Simulation summary

At the SCAN level, orthorhombic Ca₂CuO₃ (space group Immm, orthorhombic) shows an average DOS within approximately ±0.2 eV of the Fermi level of 0.116 states/eV per atom.

At the DFT-HSE06 level, alpha-SnSe (space group Pnma, orthorhombic) shows a computed smallest direct gap of 1.335 eV. Experiment gives it a smallest direct gap of 1.05 eV (orthorhombic layered Pmcn, 300 K, polarised white-light reflection/transmission).

According to TASK, rhombohedral Al₆WO₁₂ (space group R3̄, rhombohedral) (at 6 GPa) has a computed smallest direct gap of 4.139 eV.

At the DFT-r2SCAN level, rhombohedral FrKBr₂ (space group R3̄m, rhombohedral) shows a formation enthalpy of -2.0 eV/atom.

According to DFT-PBEsol, Ag2SiSe3 (space group P21/c) (on the lattice of Ag2SiS3) (remark: doubtful) has a static dielectric constant κ of 14.

According to r2SCAN+D3(BJ)-ATM, Rb2SnBrI3 (space group Immm) (remark: doubtful) has an average electronic part of the relative permittivity of 5.185 and a long-wavelength refractive index n_∞ averaged over polarisation directions of 2.277.

At the DFT-r2SCAN level, monoclinic Mg₂RhAl₂In (space group C2/m, monoclinic) shows a computed E_gap of 0.0 eV.

At the DFT-r2SCAN level, CsK3Au2As2 (space group Pm) shows an effective mass of electrons of 0.34 mₑ.

At the optB86b-vdW level, tetragonal Sc₃Co₂Ga (space group P4/mmm, tetragonal) (-2.4% uniaxial strain along [001]) shows an average DOS within approximately ±0.2 eV of the Fermi level of 0.510 states/eV per atom, a spin polarisation near the Fermi level of 26.09 % and a largest single-site spin moment (m_max) of 0.634 μ_B.

According to DFT-HSE06, monoclinic ZrMnAu₄ (space group C2/m, monoclinic) has a V/N of 18 Å3/atom.

According to PET-OMAD-S (machine-learned potential), Ta3TiCN3 (space group Pm) (remark: without LO-TO splitting) has a highest Γ-point phonon frequency of 670 cm^-1.

At the MACE-MPA-0 (machine-learned potential) level, monoclinic LaGaSe₂ (space group P2₁, monoclinic) (+1% biaxial strain in the (001) plane) shows a wavenumber of the lowest-lying optical phonon at the Brillouin zone centre (negative if imaginary) of 50.65 cm^-1.

At the DFT-r2SCAN level, V2Cu3 (space group I4/mmm) shows a formation enthalpy of 0.1 eV/atom.

According to DFT-PBEsol, SbSO (space group I4/mmm) has a wavenumber of the lowest-lying optical phonon at the Brillouin zone centre (negative if imaginary) of 19.91 cm^-1.

According to PET-MAD-S 1.6 (machine-learned potential), rhombohedral Nb₃V₃Ir₂ (space group R32, rhombohedral) has a V/N of 15 Å3/atom.

According to DFT-r2SCAN, Al4PAs2Sb (space group I-42m) (+3% uniaxial strain along [100]) has a V/N of 24 Å3/atom.

At the DFT-PBEsol level, rhombohedral ordered AlAs₀.₂Sb₀.₈ (space group R3m, rhombohedral) (-1.6% biaxial strain in the (0001) plane) shows a wavenumber of the lowest-lying optical phonon at the Brillouin zone centre (negative if imaginary) of 36.50 cm^-1, an orientation-averaged phonon thermal conductivity at room temperature of 24.70 W m-1 K-1, a lattice thermal conductivity κ_⊥ (normal to c) at room temperature of 26.15 W m-1 K-1 and an average lattice thermal conductivity of the isotopically pure crystal at room temperature of 25.06 W m-1 K-1.

At the DFT-r2SCAN level, tetragonal AgCu₅ (space group P4/mmm, tetragonal) (+1.5% uniaxial strain along [110]) shows a lattice constant a of 2.694 angstrom, a lattice constant c of 10.31 angstrom, a theoretical density of 9.440 g/cm³, an average nearest-neighbor distance ⟨d_NN⟩ of 2.516 angstrom, a min. Cu–1NN distance of 2.479 angstrom and a first-shell Cu bond distance (max.) of 2.737 angstrom.

At the DFT-PBEsol level, rhombohedral SrBaNBr (space group R3̄m, rhombohedral) (remark: without LO-TO splitting) shows a highest Γ-point phonon frequency of 419 cm^-1.

At the ωB97X level, Cd4PbSTe4 (space group R3m) (on the lattice of Cd4HgSTe4) (remark: doubtful: the k-mesh, or the interpolation on it, may be too coarse) shows a computed E_gap of 6.9 eV.

According to SevenNet-l3i5 (machine-learned potential), rhombohedral CdSnCl₆ (space group R3̄, rhombohedral) has a bulk elastic modulus of 23 GPa.

At the rev-vdW-DF2 level, rhombohedral Te₂Se (space group R3m, rhombohedral) (at 0.5 GPa) (remark: without LO-TO splitting) shows a highest Γ-point phonon frequency of 195 cm^-1.

At the DFT-r2SCAN level, trigonal CsKPbF₆ (space group P3m1, trigonal) shows a formation enthalpy of -2.6 eV/atom.

According to HSE06+D3, rhombohedral Zr₃S₂Se₄ (space group R3, rhombohedral) (at 1 GPa) (remark: without LO-TO splitting) has a highest Γ-point phonon frequency of 317 cm^-1.

At the GW (G0W0@HSE06) level, trigonal K₂AgRhH₆ (space group P3̄m1, trigonal) (on the lattice of Rb2AgRhH6) shows a computed smallest direct gap of 4.529 eV.

According to optB88-vdW, tetragonal MgVRu₂ (space group P4/mmm, tetragonal) (remark: doubtful: it includes the strain energy of another functional's geometry) has a formation enthalpy of -0.3 eV/atom.

At the DFT-r2SCAN level, monoclinic Ta₂Nb₄MoW₅ (space group Cm, monoclinic) shows an average distance between Mo and its 8 nearest neighbours of 2.785 angstrom and an average distance between W and its 8 nearest neighbours of 2.793 angstrom.

At the DFT-PBEsol level, triclinic ordered Zn₀.₂₅Cd₀.₇₅P₂ (space group P1, triclinic) shows a bulk elastic modulus of 66 GPa.

At the mBEEF level, trigonal Zr₄V₂CN₅ (space group P3m1, trigonal) shows an average DOS within approximately ±0.4 eV of the Fermi level of 0.437 states/eV per atom.

At the TASK level, AlAsO4 (space group Fd-3m) shows a hole effective mass m_h* harmonically averaged over directions of 2.547 mₑ.

According to DFT-r2SCAN, orthorhombic YGaAl₂N₄ (space group Pmm2, orthorhombic) (+2.4% uniaxial strain along [010]) has a first-shell Al bond distance (max.) of 1.972 angstrom and a mean ε_trans of -1.075 %.

At the PET-MAD-S 1.6 (machine-learned potential) level, orthorhombic AgSn₂Te₃ (space group Immm, orthorhombic) (+3% uniaxial strain along [010]) shows a strain energy of 5.895 meV per atom and a uniaxial tensile stress (negative in compression) of 1.982 GPa.